DFT results

With DFT-HSE06, we obtain for tetragonal NpPd2Si2 (I4/mmm) (+3.6% (110) biaxial strain) (remark: not the ground state) an average volume per atom of 18.0 Å3/atom.

Measurements on unstrained Mn3WO6 (R-3) find a volume of 11.96 Å³/atom (diffraction). Calculations on rhombohedral Mn3WO6 (R-3) (uniaxial [11-20] strain of -1%) with DFT-r2SCAN (remark: not the ground state) yield an average volume per atom of 11.8 Å3/atom.

With DFT-r2SCAN, we obtain for monoclinic CsCdAlP2 (C2/m) an average volume per atom of 28.4 Å3/atom.

With DFT-HSE06, we obtain for LaAg6Si2 (P4/mmm) an average volume per atom of 18.9 Å3/atom.

With DFT (LDA), we obtain for Y4Co4InGa (C2) (spins ferromagnetic) (remark: doubtful) an average volume per atom of 17.7 Å3/atom.

Calculations on monoclinic YLuCd2P2O2 (P2/m) with DFT-PBEsol yield an average volume per atom of 17.6 Å3/atom.

Calculations on tetragonal Sr2Ti2Bi2OF2 (I4/mmm) with SevenNet-0 (machine-learned potential) yield an average volume per atom of 20.8 Å3/atom.

With PET-OMat-S (machine-learned potential), we obtain for trigonal Ga2Al4N5P (P3m1) an average volume per atom of 12.3 Å3/atom.

With DFT-r2SCAN, we obtain for monoclinic Ga4GeSb2Te (Cm) an average volume per atom of 27.9 Å3/atom.

Calculations on tetragonal Zn2SnSiAs4 (I-42m) with DFT-PBEsol yield an average volume per atom of 23.1 Å3/atom.

With rev-vdW-DF2, we obtain for SbInPAs (R3m) an average volume per atom of 30.3 Å3/atom.

Calculations on orthorhombic Pb4SSeTe2 (Pmmm) with DFT-HSE06 yield an average volume per atom of 31.5 Å3/atom.